Calculated properties

α-cristobalite SiO2 [P41212], (001) surface, 12.4 Å film by LDA -> ionization energy 8.36 eV; vs experiment: SiO2 (amorphous): ionisation energy = 9.4 eV
Al5P2As3 [Cm, monoclinic] by PBE -> directional harmonic mean hole mass ⟨1/m_h*⟩⁻¹ 0.287 m_e
otavite (cadmium(II) carbonate) [R-3c, rhombohedral] by PBEsol -> theoretical density 4.983 g/cm^3, nearest-neighbor distance averaged over all atoms 1.495 Å, a 4.960 Å, length of lattice vector c 16.18 Å, Cd–neighbour distance averaged over the 6 closest atoms 2.297 Å; vs experiment: density = 5.0265 g/cm³ (calcite type (otavite), 299 K, X-ray diffraction), a = 4.92, c = 16.298 Å (calcite type (otavite), 299 K, X-ray diffraction)
SnGeSSe [R3m], (11-20) surface, 8.0 Å film by PBEsol -> ionization energy 4.71 eV
In3P2As [Imm2, orthorhombic], (100) face, slab thickness = 6.3 Å by LDA -> nearest-neighbor distance averaged over all atoms 2.527 Å, slab thickness d between the centres of the outermost atoms 4.766 Å, shortest interatomic distance 2.495 Å
WMo2CrN4 [P-3m1, trigonal], substitutional Mn impurity at the Cr site, site fraction 1/4 by LDA (remark: doubtful) -> ΔE_sub 0.64 eV
AgSnTeSe [R3m, rhombohedral], (11-20) face, slab thickness = 6.3 Å by PBE -> electronic DOS in a window of about ±0.2 eV centered on the Fermi energy 0.317 states/eV per atom
Ti4Co7Ge6 [Im-3m], neutral Ge-on-Co antisite (6-fold site), 34-atom cell by optB86b-vdW (remark: doubtful) -> electronic DOS in a window of about ±0.4 eV centered on the Fermi energy 0.847 states/eV per atom
ZnSiCS, (11-20) film, ca. 8 Å thick, in the ordered crystal's own setting by PBEsol -> ionization energy 4.84 eV
Zn4TeSe3 [P-43m], neutral Te vacancy, 32-atom cell by HSE06@PBE -> theoretical width of the largest electronic gap close to E_F 1.884 eV, theoretical energy gap between occupied and unoccupied states 1.884 eV
rammelsbergite (NiAs2) [Pnnm] by PET-OMat-S (machine-learned potential) -> V/N 16.6 Å^3/atom; vs experiment: volume = 16.29 Å³/atom (diffraction)
Al5InN6 [C2/m, monoclinic] by PBE -> theoretical energy band gap 3.25 eV
SrAg2 [Imma, orthorhombic], neutral Ag vacancy, 24 atoms per supercell by r²SCAN -> mean outward relaxation of the nearest neighbours around the defect 0.004 Å, largest host-atom relaxation distance 0.138 Å
TiMoN2 [P-3m1, trigonal] by PBEsol -> V/N 9.6 Å^3/atom
ScInGa2N4 [Pm, monoclinic] by PBE -> Ga–neighbour distance averaged over the 4 closest atoms 1.996 Å
vanadium metal (V) [Im-3m, cubic], (110) face, slab thickness = 12.6 Å by r²SCAN -> WF 4.90 eV; vs experiment: V (Im-3m): work function = 4.11 eV (approximate, photoelectric threshold)
CuAu-type NiPt by PBE -> a 2.719 Å, length of lattice vector c 3.624 Å, theoretical density 15.73 g/cm^3, nearest-neighbor distance averaged over all atoms 2.642 Å, shortest interatomic distance 2.642 Å
BiSbS3 [R3m, rhombohedral], sheet, layer count 2 by PBE+D3(BJ) (remark: doubtful) -> ionization energy 5.80 eV
Pd2SiGe [P21], (001) surface, 21.4 Å film by PBEsol -> theoretical energy band gap 0.00 eV
PtNiSi2 [Pmc21, orthorhombic], (010) face, slab thickness = 17.6 Å by LDA (remark: doubtful: it includes the strain energy of another functional's geometry) -> surface energy 2.43 J m-2
GeSi2C2Sn [P3m1, trigonal], neutral Ge vacancy, 24 atoms per supercell by PBE -> electronic DOS in a window of about ±0.4 eV centered on the Fermi energy 0.170 states/eV per atom
siderite (iron(II) carbonate) [R-3c, rhombohedral], substitutional N impurity at the O site, 4.17% N substitution by PBEsol -> net magnetic moment of the simulation cell (spin only) 33 μ_B, largest local magnetic moment (spin contribution) 3.423 μ_B
lithium manganese(II) phosphate (LiMnPO4) [I-4, tetragonal], (100) face, slab thickness = 7.2 Å by LDA -> EA 4.51 eV
PbGe3Se4 [I4/mmm, tetragonal] by LDA (VWN) -> theoretical energy band gap 0.00 eV
zincblende gallium bismide, (110) face, slab thickness = 9.0 Å by PBE -> ionization energy 4.03 eV
Ga5P2As3 [Imm2, orthorhombic], (100) face, slab thickness = 5.9 Å by PBEsol+D3(BJ) -> EA 4.91 eV
Zr2Fe [I4/mcm], Mn substituting for Fe, 12.5% Mn by r²SCAN -> a 6.226 Å, length of lattice vector c 5.755 Å, average nearest-neighbor distance at the 10-coordinate dopant site 2.740 Å, relative change in volume per atom 0.125 %
Co2NiSi6 [Immm], (100) surface, 7.5 Å film by MACE-MPA-0 (machine-learned potential) -> surface energy 1.48 J m-2
SnSi5C6 [Cm, monoclinic] by PET-OMat-S (machine-learned potential) -> bulk modulus K 188 GPa
SnGeSi [Ima2], (100) surface, 6.2 Å film, hydrogen-capped by r²SCAN -> EA 3.34 eV
Mo2S3Se [Pm] by PET-OMat-S+D3(BJ) (machine-learned potential) -> formation energy per atom -0.93 eV per atom
elemental ruthenium (Ru), (0001) film, t ≈ 11 Å, outermost Ru atoms replaced with Pt by r2SCAN+rVV10 -> electronic DOS in a window of about ±0.2 eV centered on the Fermi energy 0.812 states/eV per atom